{"compound": "ScHfCoZn", "space_group": "P4mm", "system": "no spin", "method": "r²SCAN", "density of states within about 0.4 eV of the Fermi level [states/eV per atom]": 0.698}
{"compound": "La8W2Te4SeS", "space_group": "C2/m", "system": "using the La8Sb2Te4SeS cell parameters", "method": "BEEF-vdW", "density of states within about 0.4 eV of the Fermi level [states/eV per atom]": 0.846}
{"compound": "W3Ti2Si2C7", "space_group": "R3m", "system": "[0001] axis strained uniaxially by +1%", "method": "r²SCAN", "density of states within about 0.4 eV of the Fermi level [states/eV per atom]": 0.381, "energy relative to the unstrained cell [meV/atom]": 1.153, "uniaxial stress, positive in tension [GPa]": 2.789}
{"compound": "HfZr2NbO8", "space_group": "I4/mmm", "method": "TASK", "remark": "doubtful: a missing or small moment may come from starting with too little spin, or none", "density of states within about 0.4 eV of the Fermi level [states/eV per atom]": 0.400}
{"compound": "Ni2Au3CuSn6", "space_group": "P-31m", "system": "67% unlike-species pairs, P-31m ordering", "method": "GGA-PBEsol", "density of states within about 0.4 eV of the Fermi level [states/eV per atom]": 0.396}
{"compound": "TaGa2O4", "space_group": "Imma", "method": "HSE", "density of states within about 0.4 eV of the Fermi level [states/eV per atom]": 0.121}
{"compound": "AlB2-type CrB2", "space_group": "P6/mmm", "system": "+0.5% uniaxial strain along [0001]", "method": "rVV10", "density of states within about 0.4 eV of the Fermi level [states/eV per atom]": 0.710, "largest spin moment on one atom [μB]": 1.373, "energy relative to the unstrained cell [meV/atom]": 0.202, "uniaxial stress, positive in tension [GPa]": 1.601, "measured": "CrB2 (P6/mmm): ordered moment = 0.5 μB (for Cr, in a cycloidal order, by neutron scattering, on a very thin sample)"}
{"compound": "Mo2CoNiSi2", "space_group": "F-43m", "method": "r²SCAN", "density of states within about 0.4 eV of the Fermi level [states/eV per atom]": 1.141}
{"compound": "UNi2B2C", "space_group": "I4/mmm", "system": "+2.25% uniaxial strain along [110]", "method": "r²SCAN", "density of states within about 0.4 eV of the Fermi level [states/eV per atom]": 0.770, "largest spin moment on one atom [μB]": 1.779}
{"compound": "FeO2I", "space_group": "C2/m", "method": "r²SCAN", "density of states within about 0.4 eV of the Fermi level [states/eV per atom]": 0.409, "largest spin moment on one atom [μB]": 3.896}
{"compound": "Sc4SiGe3", "space_group": "P-1", "system": "50% unlike-species pairs, P-1 ordering", "method": "TM", "density of states within about 0.4 eV of the Fermi level [states/eV per atom]": 0.505}
{"compound": "Ti4MoWSe2Te10", "space_group": "Cm", "system": "[010] axis strained uniaxially by -1%", "method": "r2SCAN+rVV10", "density of states within about 0.4 eV of the Fermi level [states/eV per atom]": 0.690, "energy relative to the unstrained cell [meV/atom]": 0.640, "uniaxial stress, positive in tension [GPa]": -0.832}
{"compound": "SrPd4O8", "space_group": "R-3m", "method": "AM05", "remark": "doubtful: the average over energy may be far from the value at the Fermi level itself, and can even change the other way", "density of states within about 0.4 eV of the Fermi level [states/eV per atom]": 0.800}
{"compound": "Y2HfZrZn12", "space_group": "P-6m2", "method": "rSCAN", "density of states within about 0.4 eV of the Fermi level [states/eV per atom]": 0.410}
{"compound": "MnBeSeTe", "space_group": "P3m1", "method": "DFT-LDA", "density of states within about 0.4 eV of the Fermi level [states/eV per atom]": 0.582, "spin polarisation near the Fermi level [%]": -74.55, "largest spin moment on one atom [μB]": 4.143}
{"compound": "Mn5B2Sn", "space_group": "I4/mcm", "method": "r²SCAN", "density of states within about 0.4 eV of the Fermi level [states/eV per atom]": 0.543, "spin polarisation near the Fermi level [%]": 16.06, "largest spin moment on one atom [μB]": 2.749}
{"compound": "LaY2O4", "space_group": "Cmcm", "system": "+1.5% biaxial strain in the (001) plane", "method": "GGA-PBEsol", "remark": "doubtful: the average over energy may be far from the value at the Fermi level itself, and can even change the other way", "density of states within about 0.4 eV of the Fermi level [states/eV per atom]": 0.271}
{"compound": "TaPt3Se8", "space_group": "C2/m", "method": "rVV10", "density of states within about 0.4 eV of the Fermi level [states/eV per atom]": 0.346}
{"compound": "FeNi3", "space_group": "P4/mmm", "method": "rVV10", "remark": "not the ground state", "density of states within about 0.4 eV of the Fermi level [states/eV per atom]": 1.364, "spin polarisation near the Fermi level [%]": -9.63, "largest spin moment on one atom [μB]": 2.900, "magnetocrystalline anisotropy (positive for an easy axis) [meV/atom]": -0.004, "magnetocrystalline anisotropy per volume (positive for an easy axis) [MJ/m³]": -0.052, "orbital moment of the most magnetic element [μB]": 0.065, "measured": "FeNi3 (Cu3Au type (L1_2), Pm-3m): ordered moment = 2.97 μB (for Fe, 298 K, neutron diffraction and magnetization); FeNi3 (Pm-3m): magnetic anisotropy constant = -0.0025 MJ/m³ (slowly cooled, ordered)"}
{"compound": "Rh4CoNiZn6", "space_group": "I4/mmm", "method": "r²SCAN", "density of states within about 0.4 eV of the Fermi level [states/eV per atom]": 0.550, "spin polarisation near the Fermi level [%]": -17.73, "largest spin moment on one atom [μB]": 1.612}
{"compound": "AgAlTe2", "space_group": "Amm2", "method": "WC", "density of states within about 0.4 eV of the Fermi level [states/eV per atom]": 0.208}
{"compound": "TiMo3S6Te2", "space_group": "P3m1", "system": "(0001)-plane biaxial strain: +1.6%, cell clamped out of plane", "method": "HSE06+D3(BJ)", "density of states within about 0.4 eV of the Fermi level [states/eV per atom]": 0.155}
{"compound": "TaTi4S7Se3", "space_group": "P3m1", "method": "SCAN", "density of states within about 0.4 eV of the Fermi level [states/eV per atom]": 0.326}
{"compound": "Ag3Rh3Co6Al4", "space_group": "Cm", "method": "HSE", "density of states within about 0.4 eV of the Fermi level [states/eV per atom]": 0.252, "spin polarisation near the Fermi level [%]": -7.21, "largest spin moment on one atom [μB]": 2.233}